With PBE, we obtain for Zr3SiO8 [R-3m] an average volume per atom of 10.8 Å³ per atom. Calculations on HfCO4 [Pmmm] (at 5 GPa) with r2SCAN yield an average volume per atom of 9.8 Å³ per atom. Calculations on HfTiZr2S8 [C222] with PET-MAD-S 1.6 (machine-learned potential) yield an average volume per atom of 22.9 Å³ per atom. Calculations on MoSn2S6 [C2/m] with rev-vdW-DF2 yield an average volume per atom of 21.5 Å³ per atom. With GFN1-xTB (tight binding), we obtain for In3P2As [P3m1] an average volume per atom of 27.0 Å³ per atom. Calculations on cadmium thiogallate (CdGa2S4) with PET-OMat-S (machine-learned potential) yield an average volume per atom of 23.6 Å³ per atom. In experiments on it, the volume is 22.37 Å³/atom (diffraction). With PBE, we obtain for Cu3AgBr4 [P-43m] (-2% biaxial strain in the (001) plane) an average volume per atom of 25.2 Å³ per atom. Calculations on K2AgNbS4 [Fddd] with revPBE yield an average volume per atom of 31.0 Å³ per atom. As measured, K2AgNbS4 (Fddd) has a volume of 27.62 Å³/atom (diffraction). Calculations on InAuB2C2 [P-3m1] with r2SCAN+rVV10 (remark: doubtful: it relaxed to a cell whose proportions differ from the given one's by over 8%) yield an average volume per atom of 11.4 Å³ per atom. With PET-OMat-S+D3(BJ) (machine-learned potential), we obtain for GeSi3C4 [P3m1] (-1.5% uniaxial strain along [0001]) an average volume per atom of 10.5 Å³ per atom. With r2SCAN, we obtain for Si7C [C2/m] (+1.5% biaxial strain in the (001) plane) an average volume per atom of 17.8 Å³ per atom. With PBEsol, we obtain for rutile titanium dioxide [P4_2/mnm] (+3% uniaxial strain along [110]) an average volume per atom of 10.6 Å³ per atom. In experiments on unstrained TiO2 (P42/mnm), the volume is 10.40 Å³/atom (diffraction). Calculations on Zn2VAs2O9 [I4cm] with PBE+U yield an average volume per atom of 14.8 Å³ per atom. Calculations on La2PbHfO6 [R-3] (at 4 GPa) with MACE-MPA-0 (machine-learned potential) yield an average volume per atom of 16.0 Å³ per atom. Calculations on KAlHf2O6 [Fm-3m] with MACE-MPA-0 (machine-learned potential) yield an average volume per atom of 14.1 Å³ per atom. With r2SCAN, we obtain for Ni5Ge2Si3 [P4/mmm] an average volume per atom of 11.8 Å³ per atom.